Computed values

Crystal, Symmetry, System, Functional, net magnetization [μ_B/atom], lab value
AlMnNb, "P63/mmc, #194", opposite spins on successive (11-20) layers, r²SCAN, 0.00, -
CsCl-type PuTe, -, -, GGA-PBEsol, 2.96, -
Ti6CuCo5, "Cmmm, #65", +1% equibiaxial strain in (100), r²SCAN, 0.30, -
VTi3Se8, "P-3m1, #164", -, BEEF-vdW, 0.09, -
rock-salt NpTe, -, -, r²SCAN, 2.28, -
FeCr2, "Cmcm, #63", -, GGA-PBEsol, 0.60, -
NiFe3Nb2, "R-3m, #166", 120° magnetically ordered state, WC, 0.00, -
RuTi3, "Fm-3m, #225", under an applied pressure of 2.5 GPa, BEEF-vdW, 0.55, -
PdCo2SiO4, "Fmm2, #42", +1.5% equibiaxial strain in (001), mBEEF, 0.75, -
Ni7PtCoFe3, "Pmmm, #47", +0.5% equibiaxial strain in (001), HSE, 1.50, -
CoSrBa2Se6, "Fm-3m, #225", -, r²SCAN, 0.07, -
PtCo2PdGe2, "Amm2, #38", under an applied pressure of 4.5 GPa, r²SCAN, 0.00, -
Ni, -, -, GGA-PBEsol, 0.63, saturation moment per atom 0.6 μB (bulk)
Mn2Pd3Ni, C2/m, -, LDA, 1.51, -
NiPtCoFe, "Pmmm, #47", +1% equibiaxial strain in (001), LDA, 1.37, "unstrained Fe0.25Co0.25Ni0.25Pt0.25 (alloy, Fm-3m): saturation moment per atom 1.456 μB (50 K, isothermal magnetization curve)"
Fe13Ge3, "Pm-3m, #221", +0.75% uniaxial deformation along [110], GGA-PBEsol, 1.55, -
CaCoPt2Ga4, R-3m, -, r²SCAN, 0.15, -
MnPdCoFe3, "P3m1, #156", -, GGA-PBEsol, 2.07, -
MnP, "Pnma, #62", -, GGA-PBEsol, 0.62, "saturation moment per atom 0.645 μB (MnP type, in a saturating field, ferromagnetic state; metamagnetic below 50 K)"
Co3CrV4, "P4/mmm, #123", -1% equibiaxial strain in (001), GGA-PBEsol, 0.56, -
MoV2Se6, "P-6m2, #187", -1% uniaxial deformation along [11-20], rev-vdW-DF2, 0.19, -
MoRb4S4, "P-43m, #215", [110]–[001] shear strain: +1.2%, HSE06@PBE, 0.22, -
Gd2CuO4, I4/mmm, "-2.4% uniaxial strain along [100], other dimensions held", HSE, 1.99, -
Ga4Ni5Mn, "P4/mmm, #123", under an applied pressure of 5 GPa, AM05, 0.42, -